## AlBa₂In₃Zn₄ [#115]
r2SCAN results
volume: 25 Å3/atom

## Fe₂NbPt₈ [#12]
r2SCAN results
volume: 15 Å3/atom

## Al₂CoIr₂MnV₂ [#115]
r2SCAN results
volume: 13 Å3/atom

## C₄H₁₀O [#1]
r2SCAN+rVV10 results
volume: 7 Å3/atom
measured: volume = 7.99 Å³/atom (110 K, diffraction)

## TaTe3 [P21/m]
r2SCAN+rVV10 results
volume: 28 Å3/atom

## C₇H₈CuIN₂O [#2]
r2SCAN+rVV10 results
volume: 11 Å3/atom
measured: volume = 11.18 Å³/atom (153 K, diffraction)

## C₆H₁₄ClNO₃Zn [#2]
r2SCAN+rVV10 results
volume: 9 Å3/atom
measured: volume = 8.90 Å³/atom (150 K, diffraction)

## OPoU [#129]
r2SCAN+rVV10 results
volume: 23 Å3/atom